DFT results

compound  system  theory  result  measured
hexagonal lithium peroxide  +1.6% uniaxial strain along [11-20], other dimensions held  GLLB-SC  computed band gap 4.24 eV  unstrained LiO (P63/mmc): optical gap 3.0 eV (powder, 295 K, UV/Vis diffuse reflectance)
WC-type vanadium carbide  -1% biaxial strain in the (0001) plane  DFT (PBEsol)  lattice strain perpendicular to the (0001) planes 0.508 %  -